| Formula | Space group | Case | Theory | Remark | Result | experiment |
|---|---|---|---|---|---|---|
| ordered TiTaSi1.5Ge0.5 | Pm | - | rev-vdW-DF2 | - | mean density of states in a window of roughly ±0.4 eV centred on E_F 0.621 states/eV per atom | - |
| AsIn4N2Sb | Pmm2 | 1 + 1 superlattice | DFT (PBEsol) | - | mean density of states in a window of roughly ±0.4 eV centred on E_F 0.275 states/eV per atom | - |
| Au2CuPdIn3Sn | Pmm2 | 3 + 3 superlattice | DFT (PBEsol) | - | mean density of states in a window of roughly ±0.4 eV centred on E_F 0.364 states/eV per atom | - |
| Se4TaW | P-6m2 | - | DFT-LDA | - | mean density of states in a window of roughly ±0.4 eV centred on E_F 0.372 states/eV per atom | - |
| Ta3AsP2 | Imm2 | - | DFT (PBEsol) | - | mean density of states in a window of roughly ±0.4 eV centred on E_F 0.192 states/eV per atom | - |
| AsIn3NP | P3m1 | - | r2SCAN meta-GGA | - | mean density of states in a window of roughly ±0.4 eV centred on E_F 0.102 states/eV per atom | - |
| AuB2C2In | P-3m1 | - | DFT-LDA | - | mean density of states in a window of roughly ±0.4 eV centred on E_F 0.347 states/eV per atom | - |
| Ga2NAs | P3m1 | - | AM05 | - | mean density of states in a window of roughly ±0.4 eV centred on E_F 0.141 states/eV per atom | - |
| WAs | P63mc | - | r2SCAN meta-GGA | - | mean density of states in a window of roughly ±0.4 eV centred on E_F 0.928 states/eV per atom | - |
| CoOTeZn | P3m1 | - | LAK | - | mean density of states in a window of roughly ±0.4 eV centred on E_F 0.376 states/eV per atom; spin polarisation in the vicinity of the Fermi level -64.46 %; highest spin moment of any atom 2.402 μ_B | - |
| ErSc | P-6m2 | - | r2SCAN+D3(BJ)-ATM | - | mean density of states in a window of roughly ±0.4 eV centred on E_F 2.184 states/eV per atom; spin polarisation in the vicinity of the Fermi level -46.14 %; highest spin moment of any atom 2.946 μ_B | - |
| Hf2S2TeSe | P3m1 | 2 + 2 superlattice | PBE+D3(BJ) | - | mean density of states in a window of roughly ±0.4 eV centred on E_F 0.168 states/eV per atom | - |
| PdPtNi2Ge4 | Pm | 2 + 2 superlattice | DFT (PBE) | - | mean density of states in a window of roughly ±0.4 eV centred on E_F 0.314 states/eV per atom | - |
| Ag | Fm-3m | - | revPBE | - | mean density of states in a window of roughly ±0.4 eV centred on E_F 0.278 states/eV per atom | - |
| BiLa4O4Sb | P4/nmm | 2 + 2 superlattice | r2SCAN meta-GGA | doubtful | mean density of states in a window of roughly ±0.4 eV centred on E_F 0.169 states/eV per atom | - |
| ordered Sn0.75Si0.125Ge0.125 | P-4m2 | 1 + 1 superlattice | DFT-LDA | - | mean density of states in a window of roughly ±0.4 eV centred on E_F 0.084 states/eV per atom | - |
| C4Si2TaW | I-4 | 1 + 1 superlattice | DFT-LDA | - | mean density of states in a window of roughly ±0.4 eV centred on E_F 0.550 states/eV per atom | - |
| AsPtSr | P63/mmc | - | DFT (PBE) | - | mean density of states in a window of roughly ±0.4 eV centred on E_F 0.537 states/eV per atom | - |
| InSe2Ta | P-6m2 | - | rSCAN | - | mean density of states in a window of roughly ±0.4 eV centred on E_F 0.378 states/eV per atom | - |
| GePbSiSn | Pm | 2 + 2 superlattice | DFT (PBEsol) | - | mean density of states in a window of roughly ±0.4 eV centred on E_F 0.200 states/eV per atom | - |
| ordered MnCuCdAl0.5In0.5 | P4mm | 2 + 2 superlattice | DFT-LDA | - | mean density of states in a window of roughly ±0.4 eV centred on E_F 0.525 states/eV per atom | - |
| ordered PbGe0.5Si0.5 | P-4m2 | - | LDA (VWN) | - | mean density of states in a window of roughly ±0.4 eV centred on E_F 0.153 states/eV per atom | - |
| ReS2Se2Ti | P3m1 | - | r2SCAN+rVV10 | - | mean density of states in a window of roughly ±0.4 eV centred on E_F 0.523 states/eV per atom; spin polarisation in the vicinity of the Fermi level 35.39 %; highest spin moment of any atom 0.610 μ_B | - |
| Pb2Si2CGe3 | Pmm2 | - | r2SCAN meta-GGA | - | mean density of states in a window of roughly ±0.4 eV centred on E_F 0.276 states/eV per atom | - |
| Ni | - | - | DFT (PBE) | - | mean density of states in a window of roughly ±0.4 eV centred on E_F 1.551 states/eV per atom; spin polarisation in the vicinity of the Fermi level -68.50 %; highest spin moment of any atom 0.650 μ_B; unscreened plasma energy averaged over polarisation directions 6.987 eV; mean ρ_0 × λ over crystal directions 4.169 10⁻¹⁶ Ω m² | ordered moment 0.6 μB (for Ni, reduced to saturation at 0 K), plasma energy 4.9 eV; Ni (Fm-3m): product of resistivity and mean free path 18.3 10⁻¹⁶ Ω m² (film, 295 K, by Fuchs' model, Fuchs-Sondheimer fit of resistivity against thickness) |
| B4Fe2NiPt | Pm | 2 + 2 superlattice | DFT (PBEsol) | - | mean density of states in a window of roughly ±0.4 eV centred on E_F 0.450 states/eV per atom; spin polarisation in the vicinity of the Fermi level -18.92 %; highest spin moment of any atom 0.627 μ_B | - |
| NbW2CrAsP | P4mm | 1 + 1 superlattice | rev-vdW-DF2 | - | mean density of states in a window of roughly ±0.4 eV centred on E_F 0.582 states/eV per atom | - |
| CoNiPd | P3m1 | - | DFT (PBEsol) | - | mean density of states in a window of roughly ±0.4 eV centred on E_F 1.203 states/eV per atom; spin polarisation in the vicinity of the Fermi level -65.45 %; highest spin moment of any atom 1.805 μ_B | - |
| Co2Fe2NiPt | P4mm | 1 + 1 superlattice | DFT (PBEsol) | - | mean density of states in a window of roughly ±0.4 eV centred on E_F 1.182 states/eV per atom; spin polarisation in the vicinity of the Fermi level -51.94 %; highest spin moment of any atom 2.610 μ_B | - |
| Fe2Pd | I4/mmm | - | DFT (PBEsol) | - | mean density of states in a window of roughly ±0.4 eV centred on E_F 0.897 states/eV per atom; spin polarisation in the vicinity of the Fermi level -61.90 %; highest spin moment of any atom 2.859 μ_B | - |
| Ge2SiTi | P-4m2 | 3 + 3 superlattice | DFT (PBE) | - | mean density of states in a window of roughly ±0.4 eV centred on E_F 0.428 states/eV per atom | - |
| TaInS2 | P-6m2 | - | DFT (PBEsol) | - | mean density of states in a window of roughly ±0.4 eV centred on E_F 0.328 states/eV per atom | - |